{"formula": "K3LaBr6", "sg": "R-3", "case": "Sr substituting for K (site 1 of 2), 1 in 12", "xc": "DFT-PBEsol", "remark": "doubtful: the moment doesn't fit the electron count, so bands are partly filled on this k-mesh", "theoretical maximum gap around the Fermi energy [eV]": 4.471, "theoretical E_gap (HOMO-LUMO) [eV]": 0.000}
{"formula": "B2Cu2O6Sr", "sg": "I4/mcm", "xc": "hybrid DFT (HSE06)", "remark": "not the ground state; doubtful", "theoretical maximum gap around the Fermi energy [eV]": 3.360}
{"formula": "In3Ga2P4As", "sg": "I-4m2", "case": "Si substituting for As, 1 in 5", "xc": "hybrid DFT (HSE06)", "remark": "doubtful: the moment doesn't fit the electron count, so bands are partly filled on this k-mesh", "theoretical maximum gap around the Fermi energy [eV]": 1.214, "theoretical E_gap (HOMO-LUMO) [eV]": 0.000, "M_tot per cell [Bohr magnetons]": 0.506, "max. atomic spin moment m_s [Bohr magnetons]": 0.102}
{"formula": "AlN6Sc4Y", "sg": "Pm", "case": "Pb on the Sc site (Pb_Sc) (site 4 of 4), 1 in 16", "xc": "r2SCAN+rVV10", "theoretical maximum gap around the Fermi energy [eV]": 0.905, "theoretical E_gap (HOMO-LUMO) [eV]": 0.000}
{"formula": "Cd4HgTe5", "sg": "I-4m2", "xc": "SOGGA", "theoretical maximum gap around the Fermi energy [eV]": 0.272, "theoretical E_gap (HOMO-LUMO) [eV]": 0.272, "lab value": "Cd4HgTe5 (alloy, F-43m): band gap 1.05 eV (300 K, optical transmission)"}
{"formula": "orthorhombic Se2Si", "xc": "r2SCAN+D3(BJ)", "theoretical maximum gap around the Fermi energy [eV]": 2.061, "theoretical E_gap (HOMO-LUMO) [eV]": 2.061, "lab value": "Se2Si (phase not stated): band gap 2.4 eV"}
{"formula": "Ag4HgGe2S7", "sg": "Cc", "case": "Pt substituting for Ag (site 4 of 4), 1 in 8", "xc": "DFT (r2SCAN)", "theoretical maximum gap around the Fermi energy [eV]": 0.231, "theoretical E_gap (HOMO-LUMO) [eV]": 0.231}
{"formula": "Gd2Hf2O7", "sg": "Fd-3m", "case": "Bi on the Hf site (Bi_Hf), 1 in 8", "xc": "DFT-PBEsol", "theoretical maximum gap around the Fermi energy [eV]": 1.570, "theoretical E_gap (HOMO-LUMO) [eV]": 0.206}
{"formula": "Cd2Cs3Pb2Rb", "sg": "Pm", "xc": "HISS", "theoretical maximum gap around the Fermi energy [eV]": 0.613, "theoretical E_gap (HOMO-LUMO) [eV]": 0.613}
{"formula": "AgBiF2S", "sg": "Cmcm", "case": "Te on the S site (Te_S), 1 in 6", "xc": "LMBJ", "theoretical maximum gap around the Fermi energy [eV]": 2.698, "theoretical E_gap (HOMO-LUMO) [eV]": 2.698}
{"formula": "Bi2Se3O10", "sg": "C2/c", "case": "Sb substituting for Bi, 1 in 4", "xc": "B3PW91", "theoretical maximum gap around the Fermi energy [eV]": 5.237, "theoretical E_gap (HOMO-LUMO) [eV]": 5.237}
{"formula": "Hf4Se10Zr", "sg": "C2/m", "case": "neutral Hf vacancy (V_Hf) (site 2 of 2), 45-atom cell", "xc": "HSE06+D3(BJ)", "remark": "doubtful: the moment doesn't fit the electron count, so bands are partly filled on this k-mesh", "theoretical maximum gap around the Fermi energy [eV]": 0.663, "theoretical E_gap (HOMO-LUMO) [eV]": 0.000, "M_tot per cell [Bohr magnetons]": 1.249, "max. atomic spin moment m_s [Bohr magnetons]": 0.211}